Simulation summary

* fluorite-type ScH2 [Fm-3m], +1% biaxial strain in the (001) plane: PBEsol density of states within about 0.2 eV of the Fermi level 0.237 states/eV per atom, mean Fermi velocity 5.606 10⁵ m/s, energy relative to the unstrained cell 0.929 meV/atom, mean in-plane stress, positive in tension 1.862 GPa
* TiGe2TaO6 [Fm-3m], at 8 GPa: PBEsol volume 11.6 Å³/atom
* AlGaSc2N4 [P3m1], +1.6% biaxial strain in the (0001) plane, other dimensions held: CHGNet 0.3.0 (machine-learned potential) energy relative to the unstrained cell 6.485 meV/atom, mean in-plane stress, positive in tension 4.909 GPa
* B1 aluminum nitride: PET-MAD-S 1.6 (machine-learned potential) shear modulus (Hill average) 202.0 GPa, Young's modulus (Hill average) 468.8 GPa, elastic constant C11 388.4 GPa, elastic constant C12 150.7 GPa, elastic constant C44 288.3 GPa, Poisson's ratio (Hill average) 0.160; vs observed: AlN (P63mc): shear modulus = 135 GPa (isotropic average of measured elastic constants), Young's modulus = 308 GPa (ceramic, 298 K, dense), Poisson's ratio = 0.24 (ceramic)
* Ni3CdGe4O8 [Pm]: PBE (remark: not the ground state) energy of formation -0.78 eV/atom
* SnCd4SiO8 [I-4], +1.5% uniaxial strain along [001]: PBEsol volume 14.5 Å³/atom
* Pb5C3Ge2 [P3m1]: optB86b-vdW density of states within about 0.2 eV of the Fermi level 0.211 states/eV per atom
* TiGeO4 [F-43m], at 4.5 GPa: PBEsol (remark: without LO-TO splitting) top optical phonon 1101 cm-1
* SnZrPb2O6 [I4mm]: SCAN calculated smallest direct gap 2.993 eV
* MoHfO4F2 [Pmmm], at 2 GPa: PBE density of states within about 0.2 eV of the Fermi level 0.239 states/eV per atom
* SnHfSe2Te2, free-standing 2D crystal: PBE mean distance to the nearest neighbour 2.757 Å, height between the outermost atoms 3.422 Å, lattice constant a 3.870 Å, lattice constant b 7.041 Å, mean distance from the Sn site to its 6 nearest neighbours 2.911 Å
* Mo2Nb2Hf2C5 [Cm], +1.6% biaxial strain in the (001) plane: LDA calculated band gap 0.00 eV
* NaLaTi2O6 [I-42m]: WC calculated smallest direct gap 2.098 eV
* MoReS3Se [P3m1], -1.5% biaxial strain in the (0001) plane: r2SCAN+rVV10 density of states within about 0.2 eV of the Fermi level 0.334 states/eV per atom
* AlCdY3S7 [P63]: PET-MAD-S 1.6 (machine-learned potential) (remark: without LO-TO splitting) top optical phonon 466 cm-1
* Pt4NaKSe3S3 [Cm], -0.8% biaxial strain in the (001) plane: HSE06@PBE calculated band gap 1.79 eV
* NbPb2YO6 [Amm2]: LDA (remark: doubtful: it includes the strain energy of another functional's geometry) energy of formation -2.57 eV/atom
* MgBi2CrO6 [R3]: PBE+U volume 12.7 Å³/atom
* C (carbon), free-standing 2D crystal, -1% uniaxial strain in its plane, at right angles to a shortest lattice vector: PBE calculated band gap 0.00 eV
* V2SbAsS6 [Cm]: PBE+D3(BJ) net moment 0.40 μB/atom
* FeCuO4 [Amm2]: rev-vdW-DF2 density of states within about 0.2 eV of the Fermi level 0.746 states/eV per atom, spin polarisation near the Fermi level -20.60 %, largest spin moment on one atom 1.472 μB
* Ge2SSe [R-3m]: rev-vdW-DF2 (remark: without LO-TO splitting) top optical phonon 191 cm-1
* InAlSc4N6 [C2/m]: SevenNet-l3i5 (machine-learned potential) volume 11.3 Å³/atom
* TiSnBa2O6 [Fm-3m]: PBE volume 13.7 Å³/atom